Simulation summary

rhombohedral SnGeSSe in R3m was studied in DFT (r2SCAN) (remark: doubtful), where its orientationally averaged effective hole mass (harmonic average) equals 0.329 mₑ.
Within SG4, trigonal Ge<sub>3</sub>Si<sub>2</sub>C in P3m1 ((10-10) plane strained biaxially by +1%) is found to have a density of states within about 0.2 eV of the Fermi energy of 0.112 states/eV per atom, an energy relative to the unstrained structure of 2.086 meV per atom and an avg. in-plane stress (+ = tension) of 1.914 GPa.
LiCa2AgF6 in R3 was studied in DFT (r2SCAN), where its low-frequency dielectric constant equals 9.6.
Within DFT (LDA), tetragonal cesium platinum hydride Cs<sub>2</sub>PtH<sub>2</sub> in I4/mmm is found to have a V/N of 23.3 Å³ per atom.
Within r²SCAN+D3(BJ), rhombohedral Sc<sub>2</sub>CF<sub>2</sub> in R-3m ((0001) plane strained biaxially by +0.75%) is found to have an energy relative to the unstrained structure of 1.429 meV per atom and an avg. in-plane stress (+ = tension) of 2.333 GPa.
tetragonal intermetallic CrSn<sub>2</sub> in I4/mmm was studied in DFT (PBEsol) (remark: doubtful: it relaxed to a cell whose proportions differ from the given one's by over 8%), where its density of states within about 0.4 eV of the Fermi energy equals 0.614 states/eV per atom.
Within TPSS, tetragonal intermetallic RbNaMg<sub>2</sub>Bi<sub>2</sub> in P4mm (remark: doubtful: the gap is so narrow that the bands may be inverted) is found to have an orientationally averaged effective hole mass (harmonic average) of 0.419 mₑ.
rhombohedral Ga<sub>5</sub>P<sub>2</sub>As<sub>2</sub>Sb in R3m was studied in DFT (LDA), where its V/N equals 22.3 Å³ per atom.
orthorhombic zirconium tantalum cobalt silicide ZrTaCoSi<sub>2</sub> in F222 was studied in DFT (PBEsol), where its density of states within about 0.4 eV of the Fermi energy equals 0.792 states/eV per atom, its DOS spin polarization near E<sub>F</sub> equals 0.57 % and its largest local spin magnetic moment μ<sub>spin</sub> equals 1.056 μ_B.
monoclinic CuGe<sub>2</sub>Sb<sub>3</sub> in Cm was studied in optB88-vdW, where its calculated band gap equals 0.00 eV.
Within DFT (r2SCAN), orthorhombic intermetallic AuCu in Pmmn is found to have a V/N of 14.7 Å³ per atom. In experiments on AuCu (P4/mmm), the volume is 14.39 Å³/atom (diffraction).
Within HSEsol, trigonal RuSrTeO<sub>6</sub> in P312 (-0.8% uniaxial strain parallel to [0001]) is found to have a magnetic moment of 0.22 μB/atom.
Within hybrid DFT (HSE06), monoclinic intermetallic Ta<sub>5</sub>Ru in C2/m (-3% uniaxial strain parallel to [010]) is found to have a calculated band gap of 0.00 eV.
Within DFT (PBEsol), ZrVSn in I4/mmm is found to have an E<sub>f</sub> of -0.33 eV per atom.
cubic AgRb<sub>2</sub>AsF<sub>6</sub> in Fm-3m was studied in DFT (PBEsol), where its V/N equals 17.3 Å³ per atom.
Within r²SCAN+D3(BJ)-ATM, trigonal Zn<sub>2</sub>Mg<sub>2</sub>SSe<sub>3</sub> in P3m1 (-1% uniaxial strain parallel to [11-20]) is found to have an energy relative to the unstrained structure of 0.467 meV per atom and a longitudinal stress in uniaxial tension (+) or compression (−) of -0.645 GPa.